Simulation summary

With mTASK, we obtain for rutile germanium dioxide (space group #136) a theoretical largest gap near E_F of 3.462 eV and a theoretical energy gap between occupied and unoccupied states of 3.462 eV. When it is measured, the band gap is 4.68 eV (rutile, 10 K, optical absorption).

Calculations on neutral copper on the arsenic site in CuAsO4 (space group #15) (36-atom cell) with GW (G₀W₀@r²SCAN) yield a theoretical largest gap near E_F of 1.249 eV and a theoretical energy gap between occupied and unoccupied states of 1.249 eV.

With PBE0, we obtain for Ga7AlAs8 (space group Cm) a theoretical largest gap near E_F of 2.057 eV and a theoretical energy gap between occupied and unoccupied states of 2.057 eV.

With B3PW91, we obtain for In substituting for Cd (site 2 of 2) in Be2Cd2Zn3S7 (space group Cm) (1 in 6) a theoretical largest gap near E_F of 1.875 eV, a theoretical energy gap between occupied and unoccupied states of 0.941 eV, a net magnetic moment of the simulation cell (spin only) of 0.992 μB and a maximum local spin moment of 0.290 μB.

With HISS, we obtain for a neutral gadolinium vacancy defect in gadolinium aluminate (GdAlO3) (space group #74) (40-atom cell) (remark: doubtful) a theoretical largest gap near E_F of 4.620 eV, a theoretical energy gap between occupied and unoccupied states of 0.578 eV, a net magnetic moment of the simulation cell (spin only) of 46 μB and a maximum local spin moment of 6.940 μB. Experimentally, undoped GdAlO3 (Pnma) has an optical gap of 7.08 eV (host exciton energy).

Calculations on a neutral lithium interstitial defect in Hf4S3Se4Te (space group #6) (24-atom cell) with HSE06+D3(BJ) yield a theoretical largest gap near E_F of 0.463 eV and a theoretical energy gap between occupied and unoccupied states of 0.000 eV.

Calculations on arsenic replacing germanium (6-fold site) in titanite-type CaGe2O5 (space group #15) (12.5% As) with HSE yield a theoretical largest gap near E_F of 3.170 eV and a theoretical energy gap between occupied and unoccupied states of 0.000 eV.

With HSE, we obtain for Ge2Si (space group #157) a theoretical largest gap near E_F of 0.954 eV and a theoretical energy gap between occupied and unoccupied states of 0.954 eV.

Calculations on a neutral chlorine vacancy defect in In2CuSe3Cl (space group #1) (35-atom cell) with r²SCAN+rVV10 yield a theoretical largest gap near E_F of 1.121 eV and a theoretical energy gap between occupied and unoccupied states of 0.025 eV.

With HSE, we obtain for a neutral selenium vacancy defect (site 2 of 2) in Cd3PbS3Se (space group #8) (32-atom cell) a theoretical largest gap near E_F of 1.386 eV and a theoretical energy gap between occupied and unoccupied states of 1.386 eV.

Calculations on Ge2Bi2STe4 (space group R3m) with r²SCAN+rVV10 yield a theoretical largest gap near E_F of 0.707 eV and a theoretical energy gap between occupied and unoccupied states of 0.707 eV.

Calculations on niobium replacing magnesium (4-fold site) in magnesium orthosilicate (Mg2SiO4) (space group #36) (1 in 12) with RS-DDH yield a theoretical largest gap near E_F of 4.417 eV, a theoretical energy gap between occupied and unoccupied states of 2.689 eV, a net magnetic moment of the simulation cell (spin only) of 1 μB and a maximum local spin moment of 0.605 μB. In the lab, undoped Mg2SiO4 (forsterite, olivine, Pnma) shows a band gap of 8.8 eV (approximate).

Calculations on a neutral arsenic vacancy defect in Ca2BaAs2O8 (space group #148) (26-atom cell) with DD-RSH-CAM (remark: doubtful: the cell, or its vacuum, may be too small for this result) yield a theoretical largest gap near E_F of 5.894 eV, a theoretical energy gap between occupied and unoccupied states of 5.894 eV and a maximum local spin moment of 0.683 μB.

With DD-r²SCANH, we obtain for a neutral oxygen vacancy defect (next to 1 Nb and 1 Ta) in NbTa3K4O12 (space group #229) (40-atom cell) a theoretical largest gap near E_F of 1.978 eV, a theoretical energy gap between occupied and unoccupied states of 0.000 eV, a net magnetic moment of the simulation cell (spin only) of 2 μB and a maximum local spin moment of 0.276 μB.

With RS-DDH, we obtain for BaHSI (space group #186) a theoretical largest gap near E_F of 5.949 eV and a theoretical energy gap between occupied and unoccupied states of 5.949 eV.

With HSE06+D3(BJ), we obtain for Pt2Sn3S10 (space group #164) a theoretical largest gap near E_F of 1.123 eV and a theoretical energy gap between occupied and unoccupied states of 1.123 eV.

Calculations on a neutral Ga vacancy (next to 1 Ga, 2 S and 1 Se) in In2Ga2SSe3 (space group Pm) (32-atom cell) with BEEF-vdW (remark: doubtful: the moment doesn't fit the electron count, so bands are partly filled on this k-mesh) yield a theoretical largest gap near E_F of 0.545 eV and a theoretical energy gap between occupied and unoccupied states of 0.000 eV.

Calculations on scandium replacing aluminum (site 1 of 2) in Al4InYN6 (space group #8) (1 in 12) with r²SCAN+rVV10 yield a theoretical largest gap near E_F of 2.702 eV and a theoretical energy gap between occupied and unoccupied states of 2.702 eV.

Calculations on iodine replacing sulfur (site 1 of 4) in AsTeS2 (space group #1) (12.5% I) with HSE06+D3(BJ) yield a theoretical largest gap near E_F of 0.208 eV and a theoretical energy gap between occupied and unoccupied states of 0.000 eV.

With HISS, we obtain for a neutral boron vacancy defect (site 1 of 2) in PrCa4B3O10 (space group #8) (36-atom cell) (remark: doubtful) a theoretical largest gap near E_F of 2.153 eV.

With HSE, we obtain for Y substituting for K in rhombohedral KNbO3 (space group R3m) (1 in 7) a theoretical largest gap near E_F of 3.125 eV and a theoretical energy gap between occupied and unoccupied states of 0.000 eV.

With r²SCAN0, we obtain for Fe2K6O5 (space group #8) a theoretical largest gap near E_F of 3.712 eV, a theoretical energy gap between occupied and unoccupied states of 3.712 eV and a maximum local spin moment of 3.494 μB.

With HSE, we obtain for cadmium replacing gallium (site 1 of 4) in Ga6P5Sb (space group #8) (1 in 18) a theoretical largest gap near E_F of 1.035 eV and a theoretical energy gap between occupied and unoccupied states of 0.000 eV.

Calculations on rubidium replacing cesium in ThCs2BrI5 (space group #107) (1 in 8) with r²SCAN yield a theoretical largest gap near E_F of 3.552 eV and a theoretical energy gap between occupied and unoccupied states of 3.552 eV.

With HSE06+D3(BJ), we obtain for a neutral native tellurium interstitial in Ga8Te3Se5 (space group #6) (32-atom cell) a theoretical largest gap near E_F of 1.179 eV and a theoretical energy gap between occupied and unoccupied states of 1.179 eV.

Calculations on CuAu-ordered copper indium sulfide with HSE yield a theoretical largest gap near E_F of 1.204 eV and a theoretical energy gap between occupied and unoccupied states of 1.204 eV. As measured, CuInS2 (chalcopyrite, I-42d) has a band gap of 1.53 eV (single crystal, 300 K, spectroscopic ellipsometry).

With DFT-LDA, we obtain for Al2GaInP4 (space group #160) a theoretical largest gap near E_F of 1.115 eV and a theoretical energy gap between occupied and unoccupied states of 1.115 eV.

With HSE12s, we obtain for In substituting for Cd (site 1 of 3) in Mg2Cd3ZnS6 (space group P3m1) (1 in 12) a theoretical largest gap near E_F of 2.177 eV and a theoretical energy gap between occupied and unoccupied states of 0.000 eV.

With r²SCAN, we obtain for rhombohedral AlBiO3 (space group #161) a theoretical largest gap near E_F of 3.385 eV and a theoretical energy gap between occupied and unoccupied states of 3.385 eV.

With DD-r²SCANH, we obtain for ZnMg3O4 (space group #12) a theoretical largest gap near E_F of 5.890 eV and a theoretical energy gap between occupied and unoccupied states of 5.890 eV.

With HSE, we obtain for CaNiF6 (space group R-3) a theoretical largest gap near E_F of 4.564 eV and a theoretical energy gap between occupied and unoccupied states of 4.564 eV.

With HISS, we obtain for a neutral S interstitial in AsS (space group P212121) (32-atom cell) a theoretical largest gap near E_F of 2.401 eV and a theoretical energy gap between occupied and unoccupied states of 2.401 eV. Experiment gives undoped AsS (realgar, P21/c) an optical gap of 2.4 eV (photoconductivity).